Formula & Symmetry & Case & Functional & Remark & Result & experiment \\
\hline
Al2LaYO6 & R-3 & - & r2SCAN meta-GGA & - & static dielectric constant 16.2 & - \\
InPd2Mn & Fm-3m & +1.5% (001) biaxial strain, out-of-plane dimension fixed & DFT-LDA & - & magnetic moment 1.00 μB/atom & - \\
D03 GaFe3 & - & at 2 gigapascals & DFT-LDA & without LO-TO splitting & highest zone-center phonon 290 cm-1 & - \\
CsBrF6 & R-3m & (11-20) in-plane biaxial strain of +1.5% & HSE06 hybrid DFT & - & computed smallest direct gap 5.340 eV & - \\
Rb2HgBr3Cl & Cm & - & r2SCAN meta-GGA & - & electron effective mass 0.40 m_e & - \\
GaMn2Cr & Fm-3m & - & r2SCAN-L & doubtful & volume 13.6 Å³/atom & - \\
VNO5 & P4/nmm & - & vdW-DF2 & - & formation energy -1.08 eV/atom & - \\
CrVMoTaC2 & P4mm & uniaxially strained by +2% along [110], zero transverse strain & HSE06 hybrid DFT & without LO-TO splitting & highest zone-center phonon 726 cm-1 & - \\
LaInRb2S4 & P2/m & - & DFT-LDA & - & computed band gap 1.01 eV & - \\
Zn2CdMgSe2S2 & C2 & (001) in-plane biaxial strain of -1.5% & r2SCAN meta-GGA & without LO-TO splitting & highest zone-center phonon 366 cm-1 & - \\
NiRuCoAl & Pmmm & - & DFT (PBEsol) & - & lowest optical phonon at the zone centre (negative if imaginary) 112.7 cm⁻¹ & - \\
MgGeZn2S4 & Pmm2 & - & DFT (PBEsol) & - & hole mass (harmonic mean over directions) 0.753 m_e; highest zone-centre vibration of the computed cell 388.6 cm⁻¹ & - \\
MgTe & F-43m & +2.4% uniaxial strain along [001] & DSH & - & computed band gap 3.65 eV & unstrained MgTe (F-43m): band gap = 3.6 eV \\
Cd4S3Te & Pmn2_1 & - & PET-OMat-S (machine-learned potential) & - & shear modulus (Hill average) 16.09 GPa; Young's modulus (Hill average) 43.40 GPa; highest zone-centre vibration of the computed cell 268.1 cm⁻¹; Poisson's ratio (Hill average) 0.348; longitudinal speed of sound in a polycrystal 3.750 km/s; transverse speed of sound in a polycrystal 1.810 km/s & - \\
Mg2CaSr3 & P4/mmm & - & r2SCAN meta-GGA & - & density 2.358 g/cm³; mean distance to the nearest neighbour 3.704 Å; lattice constant a 4.186 Å; lattice constant c 14.13 Å; mean distance from the Sr site to its first shell of neighbours 3.909 Å & - \\
W2VC2N & Amm2 & - & vdW-DF-cx & - & density of states within about 0.2 eV of the Fermi level 0.146 states/eV per atom & - \\